Simulation summary

TaHfMoC3 (Imm2)
functional: DFT (PBEsol)
volume: 11.0 Å^3/atom

CsKPdI4 (Pmmm)
functional: HISS
volume: 47.5 Å^3/atom

Cu2Ag2LaMg (P-3m1)
functional: DFT (PBEsol)
volume: 19.2 Å^3/atom

V2CuO6 (P-1), +1% uniaxial strain along [001]
functional: MACE-MPA-0+D3(BJ) (machine-learned potential)
volume: 12.4 Å^3/atom

MoTa7 (Cmmm), -0.8% biaxial strain in the (010) plane
functional: EAM (force field)
volume: 17.5 Å^3/atom

In3BP4 (P-4m2)
functional: MACE-MPA-0 (machine-learned potential)
volume: 22.5 Å^3/atom

ordered W0.75Mo0.25 (Fm-3m)
functional: DFT (PBEsol)
volume: 15.6 Å^3/atom

VTa3 (P4/mmm)
functional: MS2
volume: 16.6 Å^3/atom

Sc4TiO8 (C2/m)
functional: DFT (PBEsol)
volume: 12.0 Å^3/atom

ordered Mg0.25Cd0.75Te (P3m1)
functional: optB86b-vdW
volume: 34.9 Å^3/atom

ZnGa4P4S (R3m), +0.5% biaxial strain in the (11-20) plane
functional: DFT (PBEsol)
volume: 20.1 Å^3/atom

AlRu2Sc3 (P4/mmm)
functional: optPBE-vdW
volume: 17.7 Å^3/atom

Pb2MgS3 (Immm)
functional: DFT (PBEsol)
volume: 23.0 Å^3/atom

Ga5In2As6Sb (R3m)
functional: DFT (PBEsol)
volume: 25.1 Å^3/atom

Mn3CrHf2 (R-3m), +1.5% uniaxial strain along [1-100]
functional: DFT (PBEsol)
volume: 13.9 Å^3/atom

AgRb2Cl7 (I4/mmm)
functional: r2SCAN meta-GGA
volume: 29.9 Å^3/atom

ordered InGaS2.5Se0.5 (C2)
functional: MS-B86bl
volume: 21.1 Å^3/atom

SnGeSi (P3m1)
functional: HSE06 hybrid DFT
volume: 25.7 Å^3/atom

NiIrMo2 (Pmmm)
functional: DFT (PBEsol)
volume: 13.7 Å^3/atom

antiperovskite Cr3GaN (Pm-3m)
functional: PET-OMAD-S (machine-learned potential)
volume: 10.8 Å^3/atom

TiTaC2 (Pmmn)
functional: HSE06 hybrid DFT
volume: 10.5 Å^3/atom

RhSn2 (Fm-3m), -2% biaxial strain in the (001) plane
functional: r2SCAN+rVV10
volume: 20.8 Å^3/atom
measured: unstrained RhSn2 (I4/mcm): volume = 19.25 Å³/atom (diffraction)

Zn3Se2Te (Imm2)
functional: PET-MAD-S 1.6 (machine-learned potential)
volume: 24.6 Å^3/atom

ordered ZnGa1.5Al0.5O4 (R-3m)
functional: r2SCAN meta-GGA
volume: 10.1 Å^3/atom

GaAgBa (P4/nmm)
functional: r2SCAN meta-GGA
volume: 28.8 Å^3/atom

Y2TiNbGe2 (P-4m2)
functional: PET-OMat-S (machine-learned potential)
volume: 21.2 Å^3/atom

Ga5Mg (P-62m)
functional: OFR2
volume: 18.0 Å^3/atom

Ga3V2 (C2/m)
functional: r2SCAN meta-GGA
volume: 14.3 Å^3/atom

TiY3O (Pm-3m)
functional: LAK
volume: 23.4 Å^3/atom

NbO (Pm-3m), -1% uniaxial strain along [111]
functional: HSE06 hybrid DFT
volume: 12.3 Å^3/atom
measured: unstrained NbO (Pm-3m): volume = 12.44 Å³/atom (diffraction)

BaAg4Sb2 (R-3m)
functional: rev-vdW-DF2
volume: 24.3 Å^3/atom

LaPdGe2Sn (I4mm)
functional: DFT (PBEsol)
volume: 21.6 Å^3/atom